Computed values

Calculations on a film, in (100) orientation, of Zn-In compound Zn2In3 (~11 Å thick, outermost In replaced by Al) with r²SCAN yield a vacuum work function of 4.35 eV.
Calculations on the (001) surface of Fe3Pt2Pd (P2/m) (6.5 Å film) with GGA-PBEsol yield a vacuum work function of 5.09 eV.
Calculations on a (001) slab of scandium titanium antimonide (Sc4TiSb5) (I4/mmm, no. 139) (14.4 Å thin film) with r²SCAN+D3(BJ)-ATM+SOC yield a vacuum work function of 4.16 eV.
Calculations on a film, in (110) orientation, of V-Mo compound V2Mo (~11 Å thick, outermost V replaced by Si) with HSE yield a vacuum work function of 4.17 eV.
Calculations on a film, in (11-20) orientation, of Ba-Pd-Zn compound Ba6Pd2Zn (thickness t ≈ 8 Å (ordered-cell indices), La substitution at the outermost Ba sites) with vdW-DF3-opt2 yield a vacuum work function of 2.64 eV.
Calculations on a (001) slab of Au-Cu-Zn compound Au5Cu6Zn (Immm, no. 71) (11.8 Å thin film) with AM05 yield a vacuum work function of 4.55 eV.
Calculations on the (11-20) surface of TaSnSe2 (P63/mmc) (8.5 Å film) with GGA-PBEsol yield a vacuum work function of 4.29 eV.
With GGA-PBEsol, we obtain for a (110) slab of Ag-Cu-In-Bi compound AgCuIn2Bi2 (F222, no. 22) (4.8 Å thin film) (remark: doubtful) a vacuum work function of 4.11 eV.
With GGA-PBEsol, we obtain for a film, in (110) orientation, of chromium manganese iridium silicide (CrMnIrSi) (~8 Å thick, outermost Cr replaced by Ti) (remark: doubtful) a vacuum work function of 4.43 eV.
Calculations on a (100) film of Pd8CuIn2 (about 13 Å thick (on the ordered crystal's own axes), with Sn for the outermost In) with r²SCAN yield a vacuum work function of 4.56 eV.
With GGA-PBEsol, we obtain for the (10-10) surface of Zr2VFe3 (P63/mmc) (4.3 Å film) (remark: doubtful) a vacuum work function of 3.55 eV.
Calculations on a film, in (100) orientation, of calcium ruthenium copper silicide (CaRuCuSi2) (roughly 8 angstroms thick) with DFT-LDA yield a vacuum work function of 4.15 eV.
Calculations on a (100) slab of thorium ruthenium silicide (ThRuSi3) (I4mm, no. 107) (4.2 Å thin film) with r²SCAN yield a vacuum work function of 4.24 eV.
With GGA-PBEsol, we obtain for the (10-10) surface of Cu3Sn (P63/mmc) (9.5 Å film) a vacuum work function of 4.41 eV.
With DFT-LDA, we obtain for a film, in (111) orientation, of Ir-Rh compound IrRh3 (roughly 11 angstroms thick) a vacuum work function of 5.63 eV.
Calculations on the (001) rocksalt gallium monophosphide surface (7.6 Å thin film) with PBEsol+D3(BJ) yield a vacuum work function of 5.02 eV. When GaP (F-43m) is measured, the work function is 4.7 eV.
With HSE, we obtain for a (110) slab of Mg-Sc-Mn compound MgSc2Mn (P4/mmm, no. 123) (8.9 Å thin film) (remark: doubtful) a vacuum work function of 3.52 eV.
Calculations on a (10-10) slab of lanthanum platinum selenide (La2PtSe) (R-3m, no. 166) (12.0 Å thin film) with HSE03 yield a vacuum work function of 3.21 eV.
Calculations on a (110) slab of Fe-Co compound Fe3Co2 (P4/mmm, no. 123) (5.9 Å thin film) with HSE yield a vacuum work function of 4.75 eV.
Calculations on a (100) slab of yttrium manganese silicide (YMn2Si2) (I4/mmm, no. 139) (3.8 Å thin film) with PBEsol+SOC yield a vacuum work function of 4.34 eV.
With r²SCAN, we obtain for the (001) PtSbSe surface (P213, no. 198) (9.5 Å thin film) a vacuum work function of 4.78 eV.
Calculations on the (11-20) surface of BaAuZnIn (R3m) (11.4 Å film) with HSE (remark: doubtful: this k-mesh is coarse for a metal) yield a vacuum work function of 3.18 eV.
Calculations on the (001) V3B3C surface (Cmcm, no. 63) (5.9 Å thin film) with HSEsol yield a vacuum work function of 4.66 eV.
Calculations on a (10-11) slab of La-Ga-Al compound La4Ga2Al (R-3m, no. 166) (8.8 Å thin film) with GGA-PBEsol yield a vacuum work function of 2.84 eV.
Calculations on a (010) slab of lanthanum cobalt carbide (LaCoC) (P21/c, no. 14) (9.3 Å thin film) with HSE yield a vacuum work function of 2.54 eV.
With MVS, we obtain for a (110) slab of Sc-Hf-Ir-Pd compound ScHfIrPd (F-43m, no. 216) (11.5 Å thin film) a vacuum work function of 3.91 eV.
With HSEsol, we obtain for the (100) ScGeTe surface (P4/nmm, no. 129) (17.2 Å thin film) a vacuum work function of 4.65 eV.
With mBEEF, we obtain for a film, in (100) orientation, of HfGe2BiO8 (roughly 10 angstroms thick) a vacuum work function of 7.17 eV.
With vdW-DF3-opt2, we obtain for a (0001) film of Mg2CuAl (about 13 Å thick (on the ordered crystal's own axes), with Zn for the outermost Mg) a vacuum work function of 4.29 eV.
With DFT-LDA, we obtain for a (001) slab of tantalum titanium carbide (TaTi4C5) (I4/m, no. 87) (8.7 Å thin film) a vacuum work function of 4.28 eV.
Calculations on a film, in (100) orientation, of Nb-Pt compound NbPt3 (roughly 9 angstroms thick) with WC yield a vacuum work function of 4.93 eV.
With DFT-LDA, we obtain for the (110) iron disilicide surface (Fm-3m, no. 225) (5.7 Å thin film) a vacuum work function of 4.87 eV. When FeSi2 (Cmce) is measured, the work function is 4.7 eV (film, ultraviolet photoelectron spectroscopy).